Simulation summary

[SevenNet-0 (machine-learned potential)] Ga3AlPN3 (Pm), -0.8% uniaxial strain along [100] (remark: without LO-TO splitting): highest zone-center phonon frequency = 527 cm-1
[HSE06+D3(BJ)] BiSCl (P3m1) (remark: without LO-TO splitting): highest zone-center phonon frequency = 279 cm-1
[DFT-PBEsol] Ti4IrAg (P4/mmm), at 2 GPa (remark: without LO-TO splitting): highest zone-center phonon frequency = 348 cm-1
[PET-OMat-S (machine-learned potential)] K2LiIrBr6 (potassium lithium iridium bromide) (P-3m1) (remark: without LO-TO splitting): highest zone-center phonon frequency = 244 cm-1
[PET-OMat-S (machine-learned potential)] ScZnInO4 (scandium zinc indium oxide) (Imma) (remark: without LO-TO splitting): highest zone-center phonon frequency = 584 cm-1
[DFT-r2SCAN] CaRu2P2 (calcium ruthenium phosphide) (I4/mmm), keeping the YbRu2P2 lattice (remark: without LO-TO splitting): highest zone-center phonon frequency = 401 cm-1
[MACE-MPA-0 (machine-learned potential)] In3BN3P (P3m1), +2% equibiaxial strain in (11-20), other strain components zero (remark: without LO-TO splitting): highest zone-center phonon frequency = 742 cm-1
[DFT-HSE06] Ru-Cu-Ga compound RuCuGa (P4/nmm) (remark: without LO-TO splitting): highest zone-center phonon frequency = 257 cm-1
[DFT-r2SCAN] Sr3Ga3Ge2SbO14 (P321) (remark: without LO-TO splitting): highest zone-center phonon frequency = 834 cm-1
[DFT-r2SCAN] ZrRu6Si4 (zirconium ruthenium silicide) (P-6m2) (remark: without LO-TO splitting): highest zone-center phonon frequency = 419 cm-1
[DFT-PBEsol] BaCaIn2AsP (C2/m) (remark: without LO-TO splitting): highest zone-center phonon frequency = 283 cm-1
[GFN1-xTB (tight binding)] Al5P4Sb (R3m) (remark: without LO-TO splitting): highest zone-center phonon frequency = 460 cm-1
[DFT-r2SCAN] Au3Sn6BiSb2 (gold tin bismuth antimonide) (C2/m), +1.5% [001] uniaxial strain, lateral dimensions fixed (remark: without LO-TO splitting): highest zone-center phonon frequency = 121 cm-1
[PET-OMAD-S (machine-learned potential)] SrPtP2 (strontium platinum phosphide) (P2/m) (remark: without LO-TO splitting): highest zone-center phonon frequency = 409 cm-1
[DFT-PBEsol] Cd4SSe2Te (P-4m2), pressurized to 4 GPa (remark: without LO-TO splitting): highest zone-center phonon frequency = 286 cm-1
[rVV10] RuNO2F6 (Cmmm), pressurized to 3 GPa (remark: doubtful: it relaxed to a cell whose proportions differ from the given one's by over 8%; without LO-TO splitting): highest zone-center phonon frequency = 2322 cm-1
[DFT-PBEsol] InGeSbTe3 (P3m1) (remark: without LO-TO splitting): highest zone-center phonon frequency = 153 cm-1
[DFT-r2SCAN] Sc5YN6 (P-3m1) (remark: without LO-TO splitting): highest zone-center phonon frequency = 649 cm-1
[DFT-r2SCAN] Ni-Pd-Cd compound Ni3PdCd8 (Pm-3m) (remark: without LO-TO splitting): highest zone-center phonon frequency = 187 cm-1
[DFT-PBEsol] Cd4S3Te (Cm) (remark: without LO-TO splitting): highest zone-center phonon frequency = 278 cm-1
[PET-OMAD-S (machine-learned potential)] Ti2CuB2 (titanium copper boride) (Cmmm) (remark: without LO-TO splitting): highest zone-center phonon frequency = 833 cm-1
[DFT-HSE06] Na2In2OSe3 (C2) (remark: without LO-TO splitting): highest zone-center phonon frequency = 535 cm-1
[DFT-r2SCAN] Sc3CuO6 (scandium copper oxide) (P-1), (010) in-plane biaxial strain of +3% (remark: without LO-TO splitting): highest zone-center phonon frequency = 668 cm-1
[PET-OMat-S (machine-learned potential)] MgSnF6 (R-3) (remark: without LO-TO splitting): highest zone-center phonon frequency = 599 cm-1
[rVV10] H3OI (R3m), keeping the H3OBr lattice (remark: doubtful: it relaxed to a cell whose proportions differ from the given one's by over 8%; without LO-TO splitting): highest zone-center phonon frequency = 2769 cm-1
[HSE12s] Ba-Mg-In compound BaMg2In2 (I4/mmm) (remark: without LO-TO splitting): highest zone-center phonon frequency = 203 cm-1
[MACE-MPA-0 (machine-learned potential)] Sb3AlN3P (P3m1) (remark: doubtful: it relaxed to a cell whose proportions differ from the given one's by over 8%; without LO-TO splitting): highest zone-center phonon frequency = 568 cm-1
[CHGNet 0.3.0 (machine-learned potential)] FeTaF6 (Fm-3m), +1% uniaxial strain along [001] (remark: without LO-TO splitting): highest zone-center phonon frequency = 549 cm-1
[HSE06+D3(BJ)] W2Mo2S7Se (P3m1), +1.5% equibiaxial strain in (0001), other strain components zero (remark: without LO-TO splitting): highest zone-center phonon frequency = 494 cm-1
[N12] InGaAsSb (Pmm2) (remark: without LO-TO splitting): highest zone-center phonon frequency = 233 cm-1
[DFT-r2SCAN] hexagonal molybdenum phosphide, shear strain of +1.5% between the [0001] and [11-20] directions (remark: without LO-TO splitting): highest zone-center phonon frequency = 418 cm-1; vs lab value: unstrained MoP (P-6m2): highest zone-centre phonon 409 cm⁻¹ (single crystal, Raman at room temperature)
[DFT-r2SCAN] Ag3AuTeSe (R3), (0001) in-plane biaxial strain of -0.8% (remark: without LO-TO splitting): highest zone-center phonon frequency = 194 cm-1